DFT results

Compound  Space group  Case  experiment  Functional  Remark  Result
Mn2La3N5  Immm, no. 71  -  -  BEEF-vdW  not the ground state  density of states within about 0.2 eV of the Fermi energy 0.513 states/eV per atom; spin polarization around the Fermi energy 52.83 %; max. atomic spin moment ms 2.154 Bohr magnetons
CmAs  Fm-3m, no. 225  (001) face, 5.8 Å film  -  DFT-HSE06  -  density of states within about 0.2 eV of the Fermi energy 0.069 states/eV per atom; spin polarization around the Fermi energy 72.58 %; max. atomic spin moment ms 6.810 Bohr magnetons
Pd5Pt2Fe2  C2/m, no. 12  (010) face, 5.7 Å film  -  HISS  doubtful: the cells may be in different spin or electronic states, so their differences needn't come from the stated change  density of states within about 0.2 eV of the Fermi energy 0.311 states/eV per atom; spin polarization around the Fermi energy -25.67 %; max. atomic spin moment ms 3.616 Bohr magnetons
silver tellurite  P2_1/c, no. 14  (001) face, 3.6 Å film  -  DFT-r2SCAN  -  specific surface energy 0.25 J/m²
AlBaSiF  P4/nmm, no. 129  -  -  DFT-r2SCAN  -  E_f -1.82 eV atom⁻¹
Hf2TiN2  C2/m  -  -  DFT-PBEsol  -  θD from the mean sound velocity 475.7 K
Ga7P3As4  R3m, no. 160  neutral gallium vacancy (site 5 of 7), 42-atom cell, from the pure elements  -  DFT-r2SCAN  -  E_f 4.71 eV
AlMoN2  P3m1, no. 156  (11-20) face, 6.0 Å film  -  DFT-PBEsol  -  theoretical lowest direct band-gap energy E_dir 0.317 eV
ordered Cd0.75Hg0.25S0.5Te0.5  P3m1, no. 156  (11-20) face, 8.7 Å film  -  DFT-HSE06  -  theoretical lowest direct band-gap energy E_dir 2.066 eV
ZnCu2O4  Fd-3m, no. 227  -  -  MN15-L  -  max. atomic spin moment ms 0.946 Bohr magnetons
CaTlSbCl6  P312  neutral Sb interstitial, 27-atom cell  -  DFT-r2SCAN  -  maximum atomic displacement in the host lattice 1.350 Å
Cd4Mg3ZnO8  P1  -  -  MACE-MPA-0 (machine-learned potential)  -  bulk modulus B 99 GPa
ordered HfSb0.25As0.5P0.25  P-6m2, no. 187  -  -  DFT-HSE06  -  density of states within about 0.4 eV of the Fermi energy 0.227 states/eV per atom
Cu4ScLa  P6/mmm, no. 191  (10-10) face, 7.3 Å film  -  HISS  -  density of states within about 0.2 eV of the Fermi energy 0.572 states/eV per atom
palmierite-type strontium orthovanadate  -  copper substituting for vanadium, 1 in 4  -  r²SCAN+rVV10  doubtful: the cell's symmetry or starting geometry may have kept it from a lower structure  energy of substitution 11.48 eV
Sn6Se2S3  C2, no. 5  -  -  PET-OMAD-S (machine-learned potential)  -  max. Γ phonon freq. (computed cell) 209.4 cm^-1
strontium carbide  C2/m, no. 12  -  -  DFT-PBEsol  -  hole effective mass (harmonic mean over directions) 2.838 m_0
Cd2HgSeTe2  Cm  -  -  Stillinger-Weber (force field)  -  lowest zone-centre optic mode frequency (negative when imaginary) 55.98 cm^-1
GaAlS2Se  Cc, no. 9  -  -  PET-OMat-S (machine-learned potential)  -  volume per atom 25.5 Å^3/atom
NiPt4Ti5Ge5  Cm, no. 8  neutral titanium vacancy (site 1 of 5), 45-atom cell  -  DFT-r2SCAN  doubtful  total magnetic moment per cell 1.983 Bohr magnetons
ordered W0.5Mo1.5CuAl5  Cmmm, no. 65  neutral aluminum vacancy (next to 6 Al, 2 Cu, 3 Mo and 1 W), 32-atom cell, from the pure elements  -  DFT-PBEsol  -  E_f 3.08 eV
RbCuTe3  C2/c  (001) surface, 7.7 Å film  -  vdW-DF3-opt2  doubtful: it includes the strain energy of another functional's geometry  specific surface energy 0.30 J/m²
Sr6AuN  C2/m  neutral N vacancy, 32-atom cell  -  DFT-PBEsol  -  density of states within about 0.4 eV of the Fermi energy 0.816 states/eV per atom
SiP  R3m  sheet, 1 layer  bulk SiP (Cmc21): band gap = 1.71 eV  HSE12  -  theoretical lowest direct band-gap energy E_dir 3.323 eV; hole effective mass (harmonic mean over directions) 2.770 m_0
HfRu2Si2  I4/mmm  -  -  DFT-PBEsol  -  stiffness matrix element C33 337.4 GPa; stiffness matrix element C44 69.34 GPa; Poisson's ratio νH in the Hill approximation 0.324; polycrystalline longitudinal sound velocity 5.804 km s⁻¹; transverse wave speed cT in a polycrystalline solid 2.964 km s⁻¹; θD from the mean sound velocity 399.4 K
Sc3PdAl3Si2  P-62m  (10-10) surface, 22.8 Å film  -  WC  -  density of states within about 0.2 eV of the Fermi energy 0.387 states/eV per atom
SiN2  Pa-3  (110) surface, 9.4 Å film  -  DFT-HSE06  -  mean nearest-neighbour (NN) spacing 1.583 Å; film thickness (nucleus to nucleus) 9.360 Å; shortest nearest-neighbor distance 1.438 Å
Fe2NiSe4  C2/m, no. 12  (110) face, 9.9 Å film  -  DFT-r2SCAN  doubtful  mean nearest-neighbour (NN) spacing 2.397 Å; film thickness (nucleus to nucleus) 9.255 Å; shortest nearest-neighbor distance 2.341 Å
Gd2Pd2In  P4/mbm  -  -  PBEsol+SOC  -  theoretical band gap Eg 0.00 eV
silver gallium telluride  I-42d, no. 122  germanium substituting for tellurium, 1 in 16  undoped AgGaTe2 (I-42d): band gap = 1.32 eV  DFT-HSE06  doubtful: the k-points may have missed a band edge, or a crossing of bands  theoretical width of the largest electronic gap close to EF 0.724 eV; theoretical energy of the lowest unoccupied state relative to the highest occupied state 0.724 eV
Al2MnV  F-43m, no. 216  (110) face, 12.4 Å film  -  DFT-r2SCAN  doubtful  workfunction 4.45 eV
silver(I) fluoride  P6_3/mmc, no. 194  (10-10) face, 10.6 Å film  bulk AgF (Fm-3m): band gap = 2.8 eV (4.8 K)  DFT-HSE06  doubtful  theoretical band gap Eg 1.17 eV